As measured, unstrained NiSi (Pnma) has a volume of 12.09 Å³/atom (diffraction). At the GGA-PBEsol level, MnP-type NiSi (No. 62) (under biaxial strain of -2.4% in the (010) plane) shows an atomic volume of 11.6 Å³ per atom.

According to GGA-PBEsol, Ba<sub>2</sub>PrSbO<sub>6</sub> (No. 225) (under biaxial strain of +2.4% in the (110) plane) has a spin polarization ratio near the Fermi energy of 100 %, a maximum local spin moment of 1.807 Bohr magnetons, a strain-induced change in total energy of 11.33 meV per atom and a mean in-plane normal stress in the tension-positive convention of 4.785 GPa.

At the GGA-PBEsol level, KNaNiF4 (I4mm) (+2% uniaxial strain along [110], other dimensions held) shows a maximum local spin moment of 1.707 Bohr magnetons, a strain-induced change in total energy of 0.905 meV per atom and a uniaxial normal stress (compression negative) of 1.681 GPa.

Measurements on Al2Se3 (Cc) at ambient pressure find a volume of 24.63 Å³/atom (diffraction). At the PET-OMat-S+D3(BJ) (machine-learned potential) level, Al<sub>2</sub>Se<sub>3</sub> (No. 169) (under 2 GPa pressure) shows an atomic volume of 22.8 Å³ per atom.

At the PET-MAD-S 1.6 (machine-learned potential) level, PbZnSSe (No. 156) (remark: without LO-TO splitting) shows a highest optical phonon frequency at Γ of 319 cm-1.

At the GGA-PBEsol level, a two-dimensional structure of ordered AsSbSe<sub>0.5</sub>S<sub>1.5</sub>Te shows a theoretical smallest valence-to-conduction band gap at the same k-point of 1.052 eV.

At the DFT-LDA level, ordered In<sub>0.25</sub>Ga<sub>0.5</sub>Al<sub>0.25</sub>Se (No. 156) (under biaxial strain of +1% in the (0001) plane) shows a CBM effective mass of 0.09 mₑ.

According to PET-OMat-S (machine-learned potential), Hf<sub>2</sub>ZrTaN<sub>4</sub> (No. 65) has a Voigt–Reuss–Hill shear modulus of 117.6 GPa, a VRH-averaged elastic modulus E of 308.2 GPa, a ν<sub>VRH</sub> of 0.310, a longitudinal sound velocity v<sub>l</sub> (polycrystalline) of 5.884 km s⁻¹, a transverse elastic wave velocity in the polycrystal of 3.085 km s⁻¹ and an elastic Debye temperature θ<sub>D</sub> of 455.0 K.

At the GGA-PBE level, TiWAl<sub>2</sub>Ni<sub>2</sub> (No. 44) shows a N(E) within ~0.2 eV of E<sub>F</sub> of 1.001 states/eV per atom.

At the GGA-PBEsol level, ordered Cd<sub>0.5</sub>Zn<sub>0.5</sub>Al<sub>2</sub>O<sub>4</sub> (No. 216) shows a theoretical smallest valence-to-conduction band gap at the same k-point of 3.199 eV.

According to r²SCAN, wolframite-type ScTaO<sub>4</sub> (under uniaxial strain of -1.5% in the [001] direction) has a strain-induced change in total energy of 1.981 meV per atom and a uniaxial normal stress (compression negative) of -3.447 GPa.

At the GGA-PBE level, CrVSe<sub>4</sub> (No. 74) (under 2 GPa pressure) shows an atomic volume of 19.8 Å³ per atom.